Simulation summary

Crystal & Space group & Method & Electron-phonon coupling constant λ & lab value \\
\hline
KMg₂Hg₂ & I4/mmm & linear response in PBEsol & 0.47 & - \\
SrCuSn₂Ge & I4mm & linear response in PBEsol & 0.34 & - \\
ScPdH₃ & Cmcm & linear response in r2SCAN & 0.75 & - \\
MgIn₂ & Cmmm & linear response in PBEsol & 0.59 & - \\
Li₂PtAl & F4̄3m & linear response in PBEsol & 0.35 & - \\
Ba₅SrPtHg₂ & I4mm & linear response in PBEsol & 0.37 & - \\
rock-salt CdTe & - & linear response in PBEsol & 1.25 & - \\
TiNb₂Mo & F4̄3m & linear response in PBEsol & 1.25 & TiNb2Mo (alloy, Im-3m): electron–phonon coupling constant 0.55 (by McMillan's formula, McMillan formula from Tc and Debye temperature) \\
LaThBeSi₃ & Imm2 & linear response in PBEsol & 0.26 & - \\
MgAgBi & F4̄3m & linear response in PBEsol & 0.27 & - \\
Ba₂PtHg & Fm3̄m & linear response in PBEsol & 0.63 & - \\
NiAs-type ScTe & P6₃/mmc & linear response in PBEsol & 0.37 & - \\
ScMo2AlC2 & P63/mmc & linear response in PBEsol & 0.40 & - \\
LaZnGeO & P4/nmm & linear response in PBEsol & 0.62 & - \\
ordered Sr₀.₅Ca₀.₅Hg₂ & P6/mmm & linear response in PBEsol & 0.51 & - \\
ScCu₂Al & Fm3̄m & linear response in PBEsol & 0.31 & - \\